{"formula": "MnFePt4Ga2", "sg": "P4/mmm", "xc": "r2SCAN", "atomic volume [Å^3/atom]": 14.4}
{"formula": "α-diboron trioxide", "sg": "P3₁21", "case": "under uniaxial strain of +3% in the [0001] direction", "xc": "r2SCAN", "atomic volume [Å^3/atom]": 9.4, "experiment": "unstrained B2O3 (P3121): volume 9.05 Å³/atom (diffraction)"}
{"formula": "monoclinic carbon", "sg": "C2/m", "xc": "PBEsol", "atomic volume [Å^3/atom]": 6.1, "experiment": "C (Fd-3m): volume 5.67 Å³/atom (diffraction)"}
{"formula": "triclinic Co₈P₈Te₅Se₃", "sg": "P1", "case": "biaxial ε_∥ = -2%, (001) plane", "xc": "PBEsol", "remark": "doubtful: the cell isn't fully relaxed", "atomic volume [Å^3/atom]": 15.1}